{"compound": "InTe", "space_group": "R3m", "system": "-3% biaxial strain in the (0001) plane", "method": "DFT (LDA)", "cell volume per atom [Å^3/atom]": 33.0, "measured": "unstrained InTe (Fm-3m): volume 29.22 Å³/atom (diffraction)"}
{"compound": "B2NP", "space_group": "Pmn21", "system": "+3.6% shear strain between [100] and [010]", "method": "DFT (LDA)", "total energy per atom referenced to zero strain [meV atom⁻¹]": 7.312, "shearing stress [GPa]": 7.734}